Computed values

Crystal	Symmetry	System	Method	V/N [Å³/atom]	experiment
Fe$_2$TiSr$_3$O$_9$	#123	-	PET-OMat-S (machine-learned potential)	12.0	-
V2CSb	P63/mmc	+4.5% biaxial strain in the (0001) plane	DFT (PBEsol)	13.9	-
CoTaTi	#69	+3% isotropic strain within the (010) plane	PET-MAD-S 1.6 (machine-learned potential)	15.2	-
Zr2FeIr2CoAl2	P-4m2	+1.5% uniaxial strain along [001]	PET-OMat-S (machine-learned potential)	15.2	-
C$_{26}$H$_{16}$O$_2$	#14	+3% isotropic strain within the (010) plane	HSE06+D3(BJ)	10.1	unstrained C26H16O2 (P21/c): volume = 10.26 Å³/atom (296 K, diffraction)
SrPb2SnTe3S	Pm	+2% uniaxial strain along [100]	DFT (r2SCAN)	34.0	-
ordered Hf$_{0.25}$Ti$_{0.75}$O$_2$	#8	-2% isotropic strain within the (100) plane	DFT (PBEsol)	11.9	-
SnIn$_2$Zr$_5$	#139	-	PET-OMat-S (machine-learned potential)	22.3	-
Fr$_3$HCl$_2$	#164	-	HSEsol	40.3	-
C$_6$H$_4$F$_4$Br$_2$P$_2$	#2	-	r2SCAN+D3(BJ)	15.6	-
InNi$_2$La	#51	-	DFT (r2SCAN)	19.3	-
MoSr$_3$S$_6$	#14	-	DFT (r2SCAN)	25.1	-
AgPt$_2$Mg$_4$	#166	-0.8% isotropic strain within the (0001) plane	DFT (PBEsol)	17.7	-
CdZnHfMg	#38	-	DFT (r2SCAN)	19.0	-
CoAl2SO8	Cmmm	-1.6% biaxial strain in the (001) plane	hybrid DFT (HSE06)	8.1	-
Lu2OS2	P21/c	at 2.5 GPa	DFT (PBEsol)	17.3	-
GaAl$_5$Sb$_5$As	#1	-	hybrid DFT (HSE06)	28.1	-
B$_7$N$_4$P$_3$	#119	+3% axial strain in the [100] direction	DFT (r2SCAN)	8.3	-
ordered Ta$_{2.5}$Nb$_{1.5}$N$_3$	#12	-	DFT (PBEsol)	11.6	-
Sc$_3$SiN$_2$	#194	pressure: 6 GPa	DFT (PBEsol)	13.1	-
BiTe	#194	-	DFT (PBEsol)	40.1	BiTe (P-3m1): volume = 33.89 Å³/atom (diffraction)
C$_7$H$_{10}$Se$_5$	#1	-	rVV10	13.0	-
YNa$_2$KCl$_6$	#146	-	MACE-MPA-0 (machine-learned potential)	29.7	-
FeTi2Si2	C2/m	-2% biaxial strain in the (001) plane	PET-OMat-S (machine-learned potential)	13.7	-